When ZrMoN2 (P-6m2, No. 187) is calculated with PBEsol, the D(E) averaged from about 0.2 eV below to about 0.2 eV above EF is 0.527 states/eV per atom, the Fermi velocity averaged over the Fermi surface is 2.646 10⁵ m/s, the G_Hill is 137.3 GPa, the Young's modulus E in the Hill approximation is 358.0 GPa, the stiffness matrix element C11 is 488.6 GPa and the stiffness matrix element C12 is 199.9 GPa. We ran r2SCAN on B2 CoAl (Pm-3m, No. 221) and found that its D(E) averaged from about 0.2 eV below to about 0.2 eV above EF is 0.358 states/eV per atom, its Fermi velocity averaged over the Fermi surface is 3.263 10⁵ m/s, its Drude plasma energy ħω_p averaged over directions is 3.819 eV and its ρ0λ averaged over transport directions is 19.46 10⁻¹⁶ Ω m². We ran r2SCAN on L12 Ag3Au (Pm-3m, No. 221) (lattice parameters set to Ag3In values) (remark: doubtful) and found that its D(E) averaged from about 0.2 eV below to about 0.2 eV above EF is 0.298 states/eV per atom. We ran PBEsol on A15 V3Sb (Pm-3n, No. 223) (remark: doubtful) and found that its D(E) averaged from about 0.2 eV below to about 0.2 eV above EF is 0.564 states/eV per atom. We ran PBEsol on PtGa (P213) (on the lattice of PtAl) and found that its D(E) averaged from about 0.2 eV below to about 0.2 eV above EF is 0.201 states/eV per atom. We ran PBEsol on NbRe2 (I4/mmm, No. 139) and found that its D(E) averaged from about 0.2 eV below to about 0.2 eV above EF is 0.760 states/eV per atom, its Fermi velocity averaged over the Fermi surface is 6.335 10⁵ m/s, its Drude plasma energy ħω_p averaged over directions is 8.033 eV, its ab-plane unscreened plasma frequency is 8.287 eV, its unscreened plasma frequency along c is 7.498 eV and its ρ0λ averaged over transport directions is 5.759 10⁻¹⁶ Ω m². We ran PBE on ZnSe (Fm-3m, No. 225) and found that its D(E) averaged from about 0.2 eV below to about 0.2 eV above EF is 0.290 states/eV per atom, its Fermi velocity averaged over the Fermi surface is 4.743 10⁵ m/s and its E − EWZ is 303.3 meV per atom. We ran RPBE on NiAs-type NiTe (P63/mmc, No. 194) and found that its D(E) averaged from about 0.2 eV below to about 0.2 eV above EF is 0.605 states/eV per atom. We ran LDA on CdPb2S2Se (I4/mmm, No. 139) (lattice parameters set to MgPb2S2Se values) and found that its D(E) averaged from about 0.2 eV below to about 0.2 eV above EF is 0.032 states/eV per atom. We ran PBEsol on SbAl (I41/amd) and found that its D(E) averaged from about 0.2 eV below to about 0.2 eV above EF is 0.521 states/eV per atom and its Fermi velocity averaged over the Fermi surface is 10.70 10⁵ m/s. When rock-salt TaC (Fm-3m, No. 225) (-0.8% (001) biaxial strain) is calculated with PBE, the D(E) averaged from about 0.2 eV below to about 0.2 eV above EF is 0.318 states/eV per atom, the Fermi velocity averaged over the Fermi surface is 9.508 10⁵ m/s, the E_strained − E_unstrained is 3.827 meV per atom and the direction-averaged in-plane stress σip (positive for tension) is -6.498 GPa. We ran PBE+SOC on hexagonal PdTe (-3.6% axial strain along [0001] at fixed cross-section) and found that its D(E) averaged from about 0.2 eV below to about 0.2 eV above EF is 0.495 states/eV per atom and its Fermi velocity averaged over the Fermi surface is 5.772 10⁵ m/s. When rhombohedral Sb (R-3m) is calculated with PBE (remark: doubtful), the D(E) averaged from about 0.2 eV below to about 0.2 eV above EF is 0.064 states/eV per atom. When PtCuAl (Imm2, No. 44) (lattice parameters set to NiCuAl values) is calculated with PBEsol, the D(E) averaged from about 0.2 eV below to about 0.2 eV above EF is 0.247 states/eV per atom and the Fermi velocity averaged over the Fermi surface is 9.481 10⁵ m/s. In experiments on HfN (Fm-3m), the plasma energy is 8.01 eV (film, 295 K, Drude-Lorentz fit to published optical spectra). We ran r2SCAN on B1 HfN (10 GPa) and found that its D(E) averaged from about 0.2 eV below to about 0.2 eV above EF is 0.286 states/eV per atom, its Fermi velocity averaged over the Fermi surface is 11.50 10⁵ m/s, its Drude plasma energy ħω_p averaged over directions is 9.585 eV and its ρ0λ averaged over transport directions is 6.437 10⁻¹⁶ Ω m². When LaIrSi3 (I4mm, No. 107) is calculated with PBE, the D(E) averaged from about 0.2 eV below to about 0.2 eV above EF is 0.331 states/eV per atom. When W5Nb3 (R32, No. 155) is calculated with PBE, the D(E) averaged from about 0.2 eV below to about 0.2 eV above EF is 0.779 states/eV per atom. When TiMoN (P3m1, No. 156) (lattice parameters set to TiMoC values) is calculated with PBEsol, the D(E) averaged from about 0.2 eV below to about 0.2 eV above EF is 0.436 states/eV per atom, the Fermi velocity averaged over the Fermi surface is 4.823 10⁵ m/s, the Drude plasma energy ħω_p averaged over directions is 4.970 eV, the ab-plane unscreened plasma frequency is 4.853 eV, the unscreened plasma frequency along c is 5.195 eV and the ρ0λ averaged over transport directions is 10.64 10⁻¹⁶ Ω m². In the lab, LaH2 (Fm-3m) shows a plasma energy of 3.88 eV (film, ellipsometry). We ran r2SCAN on fluorite-type LaH2 and found that its D(E) averaged from about 0.2 eV below to about 0.2 eV above EF is 0.305 states/eV per atom, its Fermi velocity averaged over the Fermi surface is 5.327 10⁵ m/s, its Drude plasma energy ħω_p averaged over directions is 3.975 eV and its ρ0λ averaged over transport directions is 17.31 10⁻¹⁶ Ω m². We ran PBEsol on LaB6 (Pm-3m, No. 221) (uniaxially strained by +3% along [001]) and found that its D(E) averaged from about 0.2 eV below to about 0.2 eV above EF is 0.136 states/eV per atom, its E_strained − E_unstrained is 12.89 meV per atom and its σ (uniaxial, tension positive) is 13.41 GPa. We ran LDA on Ti2GaC MAX phase (P63/mmc, No. 194) and found that its D(E) averaged from about 0.2 eV below to about 0.2 eV above EF is 0.334 states/eV per atom. We ran PW91 on Mo3NbN4 (P4/mmm, No. 123) and found that its D(E) averaged from about 0.2 eV below to about 0.2 eV above EF is 0.693 states/eV per atom. Experiment gives unstrained Ag (Fm-3m) a plasma energy of 9.2 eV (Drude plasma energy), a plasma energy of 9.17 eV (Drude fit to measured dielectric function) and a plasma energy of 9.1 eV (Drude, interband term separate). We ran PBE+D3(BJ) on 3C-Ag (-2% (001) biaxial strain) and found that its D(E) averaged from about 0.2 eV below to about 0.2 eV above EF is 0.262 states/eV per atom, its Fermi velocity averaged over the Fermi surface is 14.22 10⁵ m/s, its Drude plasma energy ħω_p averaged over directions is 9.242 eV, its ab-plane unscreened plasma frequency is 9.239 eV, its unscreened plasma frequency along c is 9.250 eV and its ρ0λ averaged over transport directions is 8.378 10⁻¹⁶ Ω m². As measured, Nb (Im-3m) at ambient pressure has a plasma energy of 7.21 eV (from infrared Drude fit, optical) and a product of resistivity and mean free path of 3.72 10⁻¹⁶ Ω m² (the material constant of Mayadas et al.). We ran r2SCAN on bcc Nb (10 GPa) and found that its D(E) averaged from about 0.2 eV below to about 0.2 eV above EF is 1.358 states/eV per atom, its Fermi velocity averaged over the Fermi surface is 6.217 10⁵ m/s, its Drude plasma energy ħω_p averaged over directions is 9.793 eV and its ρ0λ averaged over transport directions is 3.794 10⁻¹⁶ Ω m².